Simulation summary

compound  space group  case  method  remark  result  measured
AsCu  P63/mmc  (10-11) slab  r2SCAN  -  electron work function 4.99 eV  -
PSb3Sn2Zn2  C2  (001) slab  r2SCAN+rVV10  may be polar  surface energy σ 0.71 J m⁻²  -
CuAlCl4  P-42c  -  HSE06  -  calculated energy band gap 4.49 eV  optical gap = 4.39 eV (powder, diffuse reflectance)
In3Sb3Ti10  P-62m  -  the Boltzmann equation for a metal (on r2SCAN's electron-phonon coupling, with PBEsol's spin-orbit correction)  -  electronic mean free path ℓ at T = 300 K from r²SCAN, with any spin–orbit coupling correction included 2.9 nm; ρph(300 K) from r2SCAN with any SOC correction 109.98 μΩ cm; electrical resistivity of a square nanowire 8 nm wide at 300 K (r2SCAN, with any SOC correction) 67.1 μΩ cm; Drude relaxation time at 300 K 12.6 fs; r2SCAN electrical resistivity anisotropy ratio (max/min, including any SOC correction) 3.45; electrical resistivity due to phonon scattering at 300 K in the direction of highest conductivity (r²SCAN plus any spin-orbit coupling correction) 57.89 μΩ cm  -
GaN3Sr3  P63/m  temperature: 900, bands: hse06, carriers: holes, doping: 19  phonons at Γ and the response to a field (r2SCAN)  -  AMSET input static dielectric constant ε0 14.1; polar phonon effective energy ħω_eff 48 meV  -
Hg8In  C2/m  -  vdW-DF-cx  -  net spin moment 0.00 μB/atom  -
C4InNb8  C2/m  -  r2SCAN  -  G 94 GPa; Young's modulus E 245 GPa  -
O4RhTa  I41md  -  r2SCAN  -  κ_lat along the a axis at 300 K from the phonon Boltzmann equation in r2SCAN 15.35 W/mK; BTE-calculated b-direction phonon thermal conductivity κph at 300 K in r2SCAN 15.35 W/mK; κph ∥ c (300 K, BTE, r2SCAN) 15.69 W/mK; κ-weighted median phonon MFP (r2SCAN, BTE, 300 K) 86.5 nm; mean κ_lat at 300 K with no phonon–isotope scattering (r2SCAN phonon BTE) 15.48 W/mK; τ_4ph⁻¹/τ_tot⁻¹ for heat-carrying modes (r2SCAN-BTE, T = 300 K) 4.9 %  -